Simulation summary

ZnHg3CdSe5 (space group Imm2), As at the Se position (AsSe) (site 4 of 5), 1 in 15 | r2SCAN meta-GGA | a 4.244 Å | b-axis lattice constant 4.251 Å | unit-cell parameter c 30.84 Å | ⟨dNN⟩ (dopant site, 4-fold coordination) 2.571 Å | relative change in volume per atom -0.350 %
Ta5Zr3C8 (space group Cm) | r2SCAN meta-GGA | a 5.566 Å | b-axis lattice constant 3.214 Å | unit-cell parameter c 21.13 Å
IrKS2 (space group R3m) | r2SCAN meta-GGA | a 3.692 Å | unit-cell parameter c 20.50 Å | density 6.081 g/cc | mean nearest-neighbour (NN) spacing 2.580 Å | shortest interatomic distance 2.407 Å
WTaSi4 (space group C2/m), Ge at the Si position (GeSi) (next to 5 Si, 4 Ta and 1 W), 1 in 24 | r2SCAN meta-GGA | a 12.59 Å | b-axis lattice constant 3.245 Å | unit-cell parameter c 8.615 Å | ⟨dNN⟩ (dopant site, 10-fold coordination) 2.676 Å | relative change in volume per atom 0.459 %
Sr3Au4Cu2 (space group C2/m) | r2SCAN meta-GGA | a 11.37 Å | b-axis lattice constant 4.532 Å | unit-cell parameter c 8.902 Å
Co4LaB4 (space group P42/n) | r2SCAN meta-GGA | a 7.090 Å | unit-cell parameter c 3.765 Å [experimental value: a = 7.151, c = 3.811 Å (298 K)]
Ir2UGe2 (space group I4/mmm), Ru at the Ir position (RuIr), 1 in 10 | DFT (PBEsol) (remark: not the ground state) | a 4.077 Å | unit-cell parameter c 10.27 Å | ⟨dNN⟩ (dopant site, 4-fold coordination) 2.416 Å | relative change in volume per atom 0.002 %
Al3Y2Si2 (space group C2/m) | r2SCAN meta-GGA | a 10.17 Å | b-axis lattice constant 4.044 Å | unit-cell parameter c 6.605 Å [experimental value: a = 10.22, b = 4.035, c = 6.617 Å (X-ray diffraction, on the paper's own axes)]
Ba3Y4O9 (space group R3), Au substituting for Y (site 2 of 4), 1 in 8 | r2SCAN meta-GGA (remark: doubtful: the cell's symmetry or starting geometry may have kept it from a lower structure) | a 6.076 Å | unit-cell parameter c 25.38 Å | ⟨dNN⟩ (dopant site, 6-fold coordination) 2.314 Å | relative change in volume per atom -0.880 %
Zn4B6O13 (space group I-43m), Se at the O position (SeO) (4-fold site), 7.69% Se | HSE06 hybrid DFT | a 7.678 Å | ⟨dNN⟩ (dopant site, 4-fold coordination) 2.374 Å | relative change in volume per atom 8.735 %
keithconnite (Pd20Te7), Pt at the Pd position (PtPd) (site 3 of 4), 1 in 20 | r2SCAN meta-GGA | a 11.96 Å | unit-cell parameter c 11.25 Å | ⟨dNN⟩ (dopant site, 10-fold coordination) 2.879 Å | relative change in volume per atom 0.117 %
IrCeSb (space group Pnma) | r2SCAN meta-GGA | a 7.285 Å | b-axis lattice constant 4.567 Å | unit-cell parameter c 7.924 Å [experimental value: a = 7.351, b = 4.574, c = 7.935 Å (orthorhombic epsilon-TiNiSi type, powder, on the paper's own axes)]